First-principles data

* GeSiN2O in Cc, +2% uniaxial strain along [010], other dimensions held: HSE06@PBE theoretical smallest valence-to-conduction band gap at the same k-point 5.300 eV
* Pd2Co2GeSi in P-6m2: PET-OMat-S (machine-learned potential) (remark: not the ground state) formation energy -0.19 eV per atom
* Sn₂FeMgH₆ in Amm2: rev-vdW-DF2 net magnetization 0.14 μB/atom
* BaLiB₃S₆ in Cc: PBE smallest first-neighbour distance of boron 1.781 Å, d_max from B to its first coordination shell 1.835 Å
* Ca₂NF in P3̄m1: HSE06@PBE theoretical band gap 2.58 eV
* ordered GaSe₀.₇₅S₀.₂₅ in P3m1: LDA theoretical band gap 0.71 eV
* Gd₂O₃ in P4̄m2: PET-OMat-S (machine-learned potential) C44 27.47 GPa, VRH Poisson's ratio 0.317, longitudinal sound speed in the polycrystalline material 4.702 km s⁻¹, polycrystalline transverse sound velocity 2.435 km s⁻¹, Debye temperature ΘD from the average sound velocity 318.1 K; vs experimental value: Gd2O3 (C2/m): Debye temperature 362 K (polycrystal, from elastic constants, sonic resonance); Gd2O3 (cubic, Ia-3): Poisson's ratio 0.276 (293 K)
* Al3NP2 in I-4m2: PBE (remark: without LO-TO splitting) ω_max(Γ) 526 cm-1